According to r2SCAN meta-GGA, orthorhombic Mg2MnRuN4 [No. 74] has a net magnetization of 0.13 μB per atom.
According to r2SCAN+U, monoclinic AlVO(BO3) [No. 14] has a ferromagnetic stabilization energy relative to the lowest competing magnetic order of -97 meV per magnetic atom.
According to PBEsol+DMFT at 600 K with a fixed double counting, triclinic Sc2Fe [No. 2] (double counting: fixed, bands: pbesol, kelvin: 600) has a relative DMFT spectral weight of the magnetic ions at the poorer gap edge (taken as 0 for no gap or a gap set by a wide band) of 0.00 %.
At the r2SCAN+rVV10 level, Ba3(BO3)Br3 [P-1] shows a computed band gap Eg of 4.55 eV.
According to PBEsol+DMFT at 600 K with a fixed double counting, paramagnetic, L10 NiPd [No. 123] (double counting: fixed, bands: pbesol, kelvin: 600) has an Eg (DMFT, paramagnetic) of 0.0 eV, a m*/m_DFT from DMFT of 2.13, a γ per formula unit (DMFT) of 29.2 mJ/(mol K²), a maximum single-axis long-lived local moment of the paramagnetic phase from DMFT of 0.51 μB and a maximum DMFT instantaneous local moment √⟨m_z²⟩ of 1.06 μB.
At the r2SCAN meta-GGA level, CuMn2S3 [Ibam] shows a shear modulus of elasticity of 16 GPa and a Young's modulus of 43 GPa.
At the HSE06 hybrid DFT level, orthorhombic Zn2SeS [No. 33] shows a computed band gap Eg of 2.98 eV.
At the r2SCAN meta-GGA level, tetragonal Mn2FeRu [No. 139] shows a shear modulus of elasticity of 67 GPa and a Young's modulus of 170 GPa.
At the r2SCAN meta-GGA level, Cr [Pm-3n] (no spin) shows a volume per atom of 11.5 Å^3/atom. In the lab, Cr (Im-3m) shows a volume of 11.99 Å³/atom (diffraction).
According to r2SCAN meta-GGA, the monoclinic Cd6BeNiCr16S32 (20-1) surface [No. 8] (remark: may be polar) has a surface formation energy of 0.92 J/m².
At the r2SCAN+rVV10 level, tetragonal GeAs2Se5 [No. 123] shows a crystallographic density Dx of 5.95 g/cm³, an energy relative to the most stable decomposition products of 290 meV atom⁻¹, a cohesive energy of the solid of 2.87 eV atom⁻¹ and a density of states at the Fermi level of 0.49 per eV per atom.
At the r2SCAN+U level, the R-manganese(IV) oxide (100) surface shows an IP of 7.44 eV.
According to r2SCAN meta-GGA, orthorhombic Ba2MnAlN3 [No. 64] has a net magnetization of 0.00 μB per atom.
According to HSE06 hybrid DFT, rhombohedral nickel(II) tellurite (NiTeO3) [No. 148] has a computed band gap Eg of 3.71 eV.
According to r2SCAN+rVV10, rhombohedral CuCoSe2 [No. 160] has a volume per atom of 20.1 Å^3/atom.
At the r2SCAN meta-GGA level, triclinic PtAlNbO6 [No. 1] shows a volume per atom of 10.4 Å^3/atom.
At the r2SCAN meta-GGA level, orthorhombic SrZn2MoN4 [No. 19] shows a crystallographic density Dx of 5.51 g/cm³, an energy relative to the most stable decomposition products of 125 meV atom⁻¹ and a cohesive energy of the solid of 4.18 eV atom⁻¹.
According to r2SCAN meta-GGA, tetragonal KCu2Ni2S3 [No. 99] has a crystallographic density Dx of 4.74 g/cm³, a cohesive energy of the solid of 3.87 eV atom⁻¹ and a density of states at the Fermi level of 0.411 per eV per atom.
According to r2SCAN meta-GGA, orthorhombic YCoHfN3 [No. 59] has a largest local moment of 2.06 μB, a magnetic polarization J of 0.00 T, a magnitude of the spin polarization at the Fermi level of 0.00 % and a ferromagnetic stabilization energy relative to the lowest competing magnetic order of -55.8 meV per magnetic atom.
At the r2SCAN+U level, triclinic Ag3NiNbO5 [No. 2] shows a volume per atom of 13.4 Å^3/atom.
According to r2SCAN+U, Fe8Ti3O18 [C2/m] has a largest local moment of 3.93 μB, a magnetic polarization J of 0.00 T and a ferromagnetic stabilization energy relative to the lowest competing magnetic order of -217 meV per magnetic atom.
According to r2SCAN meta-GGA, rhombohedral AlMo3O6 [No. 148] (remark: the magnetic order is undecided) has a ferromagnetic stabilization energy relative to the lowest competing magnetic order of -4 meV per magnetic atom.
According to r2SCAN+rVV10, hexagonal Mn2VS3 [No. 193] has an E_f of -1.17 eV atom⁻¹.
At the r2SCAN meta-GGA level, monoclinic Zn2ZrO4 [No. 9] shows a crystallographic density Dx of 5.73 g/cm³, an energy relative to the most stable decomposition products of 53 meV atom⁻¹ and a cohesive energy of the solid of 5.34 eV atom⁻¹.